DFT results

TaTi3P2 in I4mm / DFT-PBEsol (remark: without LO-TO splitting) / highest zone-center phonon: 413 cm⁻¹
A15 V3Ge in Pm-3n, +3.38% shear strain between [001] and [110] / DFT (r2SCAN) / mean distance to the nearest neighbour: 2.437 Å / shortest distance from Ge to its first shell of neighbours: 2.645 Å / longest distance from Ge to its first shell of neighbours: 2.652 Å
SrNb2O6 in P-31m, -1.6% biaxial strain in the (0001) plane / hybrid DFT (HSE06) (remark: doubtful: two programs disagree under PBEsol) / hole mass (harmonic mean over directions): 1.328 m_e
VCoGe in I4mm / DFT (r2SCAN) / elastic Debye temperature: 442.8 K
Sr3Cu2Zn2As4 in P-3m1, +2.4% biaxial strain in the (0001) plane, other dimensions held / hybrid DFT (HSE06) (remark: doubtful) / calculated smallest direct gap: 0.388 eV
FeSi-type ruthenium monosilicide in P2_13, +0.8% uniaxial strain along [110] / hybrid DFT (HSE06) / calculated band gap: 0.7 eV; vs experiment: unstrained RuSi (P213): band gap = 0.31 eV (activated resistivity)
C4H16B5NO11 in P1, -0.75% biaxial strain in the (001) plane / PBEsol+D3 (remark: doubtful) / hole mass (harmonic mean over directions): 7.944 m_e
ordered SnS0.75Se0.25 in Amm2, at 3 GPa / hybrid DFT (HSE06) / calculated smallest direct gap: 0.825 eV; vs experiment: SnS0.75Se0.25 (alloy, orthorhombic, Pnma): smallest direct gap = 1.2 eV (film, UV-Vis transmission)
CdSb2 in P-3m1 / DFT-PBEsol / volume: 27 Å³ per atom
YPdP in P-6m2 / hybrid DFT (HSE06) / formation energy: -1.5 eV per atom
Ag7Ga3 in C2/m / DFT-PBEsol / bulk modulus: 106 GPa
Sn3SeTe2 in P-3m1, -0.5% uniaxial strain along [0001] / DFT (r2SCAN) / mean transverse strain: 0.159 %